Q: What does r2SCAN give for Sc2TcO5 in P42/m?
A: The magnetic moment is 0.00 μB per atom.

Q: What does PBE give for Cs5MnOS3 in P-1, triclinic?
A: The magnetic moment is 0.00 μB per atom.

Task: estimate the r2SCAN result for CsRh3PbTe2 in R-3m.
Answer: magnetic moment 0.18 μB per atom

Task: estimate the r2SCAN result for CeFrO7V2 in R3m, rhombohedral (remark: the magnetic order is undecided).
Answer: magnetic moment 0.09 μB per atom

Q: What does r2SCAN give for Cs2O7PbTa2 in Fmm2, orthorhombic?
A: The magnetic moment is 0.00 μB per atom.

Task: estimate the r2SCAN result for strontium metaborate (SrB2O4) in C2/c, monoclinic.
Answer: magnetic moment 0.00 μB per atom

Q: What does r2SCAN+U give for CuFe5O8 in F-43m, cubic?
A: The magnetic moment is 1.07 μB per atom.
Measurements on Cu0.5Fe2.5O4 (alloy, Fd-3m) find a saturation moment per atom of 0.7 μB (saturation magnetization at 10 K).

Task: estimate the r2SCAN+U result for F2O7P2V3 in P-3m1, trigonal.
Answer: magnetic moment 0.00 μB per atom

Q: What does r2SCAN give for Bi2FGdO4 in P2/m, monoclinic?
A: The magnetic moment is 0.00 μB per atom.

Q: What does r2SCAN give for Nd2O4Pd in I4/mmm, tetragonal (remark: 4f moments left out)?
A: The magnetic moment is 0.00 μB per atom.

Task: estimate the r2SCAN+rVV10 result for C4K3Ni2Rb in P-3m1, trigonal.
Answer: magnetic moment 0.00 μB per atom

Q: What does r2SCAN give for PtTl2 in I4/mcm, tetragonal?
A: The magnetic moment is 0.00 μB per atom.

Task: estimate the r2SCAN result for O6PdSr2Te in P21/c, monoclinic.
Answer: magnetic moment 0.00 μB per atom

Task: estimate the r2SCAN+rVV10 result for rhenium hexafluoride (ReF6) in R-3m, rhombohedral.
Answer: magnetic moment 0.00 μB per atom

Task: estimate the PBE result for tetragonal spinel cobalt manganite.
Answer: magnetic moment 0.71 μB per atom
Measurements on CoMn2O4 (spinel) find a saturation moment per atom of 0.014 μB (4 K).

Task: estimate the r2SCAN+U+rVV10 result for FeCl2·2H2O in C2/m.
Answer: magnetic moment 0.00 μB per atom
When it is measured, the saturation moment per atom is 0.4722 μB (in a saturating field, 4 K, static-field magnetization).